Compound	Space group	Case	Theory	Average DOS within approximately ±0.2 eV of the Fermi level [states/eV per atom]	max. atomic spin moment ms [μB]	Largest magnitude of the atomic orbital moment μL [μB]	measured
AlB2-type CrB₂	No. 191	+2% biaxial strain in the (0001) plane	BLYP+SOC	0.879	0.516	0.022	unstrained CrB2 (hexagonal C32 (AlB2-type), P6/mmm): ordered moment 0.5 μB (single crystal, for Cr, neutron scattering)